DFT (PBEsol) predicts that HfTiZr₂S₈ in No. 21 (remark: doubtful: the gap is so narrow that the bands may be crossed or inverted) has a computed band gap of 0.10 eV.
Measurements on InAs0.5Sb0.5 (alloy, zinc blende, F-43m) find a band gap of 0.11 eV (film, 5 K, magneto-infrared transmission). r2SCANh predicts that ordered InAs₀.₅Sb₀.₅ in No. 156 (remark: doubtful: the k-mesh, or the interpolation on it, may be too coarse) has a computed smallest direct gap of 0.224 eV.